crystal & space group & case & experiment & method & average volume per atom [Å3/atom] \\
\hline
trigonal HfZrPtS$_6$ & P3m1 & - & - & rev-vdW-DF2 & 21 \\
fluorite-type PtSn$_2$ & - & +1.5% biaxial strain parallel to (111) & unstrained PtSn2 (Fm-3m): volume = 22.25 Å³/atom (diffraction) & HSE06 & 23 \\
monoclinic Fe$_2$Pd$_3$Ni$_3$ & Pm & +1.5% biaxial strain parallel to (001) & - & EAM (force field) & 13 \\
orthorhombic AgCoCl$_3$ & Cmc2$_1$ & - & - & rev-vdW-DF2 & 23 \\
Ba2AuP & R3m & - & - & HSE06 & 38 \\
monoclinic Ni$_2$CuAuSe$_8$ & C2/m & - & - & PET-OMat-S (machine-learned potential) & 21 \\
Co8RuIr & P3m1 & - & - & SevenNet-0 (machine-learned potential) & 12 \\
CdZn3O4 & P-4m2 & -2.25% biaxial strain in the (001) plane & - & r2SCAN & 13 \\